Au(SeO3)Cl (P-1): theory against experiment

Volume. Calculations give 17.53 Å³/atom with r²SCAN+rVV10. Measurements give 17.79 Å³/atom (diffraction).